First-principles data

[LDA] RbAuSe (space group Cmcm): mean atomic volume = 30 Å^3/atom; vs lab value: volume = 31.76 Å³/atom (diffraction)